Compound & Symmetry & System & Method & Remark & Ionisation energy [eV] & expt. \\
\hline
3R-MoS2 & R3m & sheet, 4 layers & HSE06@PBE & doubtful & 5.35 & MoS2 (2H monolayer, P63/mmc): ionisation energy = 6.02 eV (monolayer, UPS) \\
SnSSe & P2/m, #10 & 2D form, thickness of 3 layers & PBE0 & - & 6.96 & - \\
orthorhombic ZnSiN$_{2}$ (100) & Pna2$_{1}$, #33 & 13.1 Å thick film & GGA-PBEsol & - & 5.61 & - \\
ScYN$_{2}$ (110) & P4/mmm, #123 & 4.7 Å thick film & AM05 & - & 2.46 & - \\